Simulation summary

orthorhombic SnGe2SiO8 (Imm2, No. 44), +1.5% biaxial strain in the (100) plane
functional: rigid-ion Morse (force field)
volume: 10 A^3/atom

orthorhombic GeIn2S2Te2 (Imm2, No. 44)
functional: r2SCAN
volume: 26 A^3/atom

tetragonal Ba2ZrRuO6 (P4/mmm, No. 123)
functional: SevenNet-0 (machine-learned potential)
volume: 14 A^3/atom

tetragonal SmB5P (P4mm, No. 99)
functional: MACE-MPA-0 (machine-learned potential)
volume: 12 A^3/atom

trigonal GeSi5 (P3m1, No. 156), at 1 GPa
functional: PET-MAD-S 1.6 (machine-learned potential)
volume: 20 A^3/atom

monoclinic HfTa2Mo2C5 (C2/m, No. 12)
functional: MACE-MPA-0 (machine-learned potential)
volume: 11 A^3/atom

monoclinic GeO2 (Cc, No. 9)
functional: PBE
volume: 17 A^3/atom
experimental value: GeO2 (P42/mnm): volume 9.26 Å³/atom (diffraction)

ZrSi2N4 (Pm), +2% uniaxial strain along [100]
functional: GFN1-xTB (tight binding)
remark: doubtful: it relaxed to a cell whose proportions differ from the given one's by over 8%
volume: 12 A^3/atom

tetragonal LiAgSe (P4/nmm, No. 129), -1% biaxial strain in the (001) plane
functional: revTPSS
volume: 17 A^3/atom

cubic VZr (Pm-3m, No. 221), +2.4% uniaxial strain along [001]
functional: PBEsol
volume: 18 A^3/atom

tetragonal ScAlN2 (P4/mmm, No. 123)
functional: rSCAN
volume: 10 A^3/atom

orthorhombic BeGeCTe (I2_12_12_1, No. 24), +3% biaxial strain in the (010) plane
functional: PET-MAD-S 1.6 (machine-learned potential)
volume: 17 A^3/atom

2H-SiGe
functional: PET-OMAD-S (machine-learned potential)
volume: 21 A^3/atom

hexagonal Li2CdGe (P-6m2, No. 187)
functional: r2SCAN
volume: 19 A^3/atom

monoclinic ZrTi2NbSi8 (Pm, No. 6), +1% uniaxial strain along [100]
functional: r2SCAN
volume: 15 A^3/atom

anatase HfO2 (I4_1/amd, No. 141)
functional: r2SCAN
volume: 14 A^3/atom
experimental value: HfO2 (P21/c): volume 11.53 Å³/atom (diffraction)

monoclinic CuZr (Cm, No. 8)
functional: revPBE
volume: 18 A^3/atom

monoclinic Cd4HfSnO8 (P2/m, No. 10), at 2.5 GPa
functional: PBE
volume: 13 A^3/atom

trigonal ScCu2GaO4 (P-3m1, No. 164), +1.5% biaxial strain in the (0001) plane
functional: PBE
volume: 13 A^3/atom

rock-salt ZrC (Fm-3m)
functional: LDA
volume: 13 A^3/atom
experimental value: volume 12.98 Å³/atom (298 K, diffraction)

cubic CuHf (Pm-3m, No. 221)
functional: PBEsol
volume: 16 A^3/atom

orthorhombic VNiZn (Imm2, No. 44)
functional: PBEsol
volume: 12 A^3/atom

triclinic RuSb4 (P-1, No. 2)
functional: PBEsol
volume: 25 A^3/atom

MgCd3Te4 (Cm), +2.4% biaxial strain in the (010) plane
functional: LDA
volume: 34 A^3/atom